Calculated properties

RuSrBa2O6 [R-3] by HISS (remark: not the ground state; doubtful) → calculated band gap 1.87 eV
NaSrN [Cmcm] by optB88-vdW → calculated band gap 0.00 eV
GaCdSbS [R3m] by mBEEF → calculated band gap 0.61 eV
B2 VRu [Pm-3m], +4.5% uniaxial strain along [111], other dimensions held by HISS → calculated band gap 0.00 eV; vs measured: unstrained VRu (CsCl type, Pm-3m): band gap = 0 eV (a metal, no gap)
Ti3Pt [Pm-3n], +4.5% shear strain between [001] and [110] by BLYP → calculated band gap 0.00 eV; vs measured: unstrained Ti3Pt (A15, Pm-3n): band gap = 0 eV (a metal, no gap)
wolframite-type indium niobate by r2SCAN0 → calculated band gap 5.92 eV
Zn5Se3Te2 [R3m] by DFT-r2SCAN → calculated band gap 1.04 eV
Ca2RuGa3 [R-3m] by WC → calculated band gap 0.00 eV
AlTiTa2N2 [P4/nmm] by DFT-PBEsol → calculated band gap 0.00 eV
CaCu2SiSe4 [I-42m], on the lattice of CaCu2SiS4 by evGW0@r2SCAN (remark: doubtful: the k-mesh, or the interpolation on it, may be too coarse) → calculated band gap 1.95 eV
HfTaTi2N4 [Cmmm], on the lattice of HfZrTi2N4 by DFT-PBEsol → calculated band gap 0.00 eV
Al2NiPt3Y2 [P3m1] by N12-SX → calculated band gap 0.00 eV
AuAg2Zn [C2/m] by HSE12s → calculated band gap 0.00 eV
Fr2K6Te3Se [Fmm2], on the lattice of Fr2Rb6Te3Se by DFT-HSE06 → calculated band gap 2.24 eV
GeSbTe3 [R3m], -0.8% uniaxial strain along [1-100] by r2SCAN+rVV10 → calculated band gap 0.00 eV
AlIn4As5 [I-4], on the lattice of In4AlP5 by evGW0@r2SCAN → calculated band gap 1.53 eV
Sc2SbAsSe6 [Pm] by DFT-HSE06 → calculated band gap 1.10 eV
CdI2-type hafnium diselenide, -1% uniaxial strain along [11-20] by DFT (LDA) → calculated band gap 0.29 eV; vs measured: unstrained HfSe2 (P-3m1): band gap = 1.1 eV
Mo4SSe5Te2 [Pm] by r2SCAN+SOC → calculated band gap 0.73 eV
TiSn2Se6 [R-3] by DFT (LDA) → calculated band gap 0.00 eV
PbRb2O3 [Cmc21] by DFT-HSE06 → calculated band gap 2.77 eV
Cs2K2Mg4SbP3 [I4mm], on the lattice of Cs2K2Mg4SbAs3 by evGW0@PBEsol → calculated band gap 1.83 eV
AlBa3O [Pm-3m] by PBEsol+D3(BJ) → calculated band gap 0.00 eV
ZnMgSe2 [P3m1] by PBE0 → calculated band gap 3.35 eV
Hg3S2Te [Imm2] by HISS → calculated band gap 0.23 eV
RbKSe [Pnma] by HSE12s → calculated band gap 2.86 eV
antiperovskite Sc3InN [Pm-3m], -3.6% uniaxial strain along [110], other dimensions held by HISS → calculated band gap 0.00 eV
ZnPt3 [P-6m2] by r2SCAN+rVV10 → calculated band gap 0.00 eV
BaIrGe3 [I4mm] by DFT-PBEsol → calculated band gap 0.00 eV
copper(II) orthovanadate [P-1] by DFT-r2SCAN → calculated band gap 0.74 eV; vs measured: band gap = 2.18 eV (powder, diffuse reflectance)
ZnHf3N [Pm-3m] by revTPSS → calculated band gap 0.00 eV
Zn3Cd2S3Se2 [R3m] by MS0 → calculated band gap 1.20 eV